DFT results

CdMgS2 (P3m1) by DFT (PBEsol) → atomic volume 23.7 Å^3/atom
CuSiF6 (copper fluorosilicate) (P-31c) by DFT (PBEsol) → atomic volume 10.6 Å^3/atom
Pt2Cu3Fe4 (Imm2) by MACE-MPA-0 (machine-learned potential) → atomic volume 13.0 Å^3/atom
CuAg7 (Fm-3m) by EAM (force field) → atomic volume 16.6 Å^3/atom
MgGe5O6 (P4mm), at 3 GPa by rev-vdW-DF2 → atomic volume 13.6 Å^3/atom
Fe4Mn (C2/m), +1.2% biaxial strain in the (001) plane by MEAM (force field) → atomic volume 12.0 Å^3/atom
In3GaP4 (Amm2), +1.5% biaxial strain in the (001) plane by DFT (PBEsol) → atomic volume 24.3 Å^3/atom
CdAgNaSeS (P3m1), +3% uniaxial strain along [1-100] by DFT (r2SCAN) → atomic volume 23.1 Å^3/atom
Pt5PbGe (P4/mmm) by PET-OMAD-S (machine-learned potential) → atomic volume 16.6 Å^3/atom
orthorhombic AgCNS (Pnnm) by DFT (r2SCAN) → atomic volume 20.0 Å^3/atom [measured: volume = 20.16 Å³/atom (diffraction)]
Pt2PbSn (Fdd2) by SOGGA → atomic volume 20.7 Å^3/atom
Ba2IrNiZn6 (R-3m), -2% uniaxial strain along [1-100] by DFT (PBEsol) → atomic volume 20.8 Å^3/atom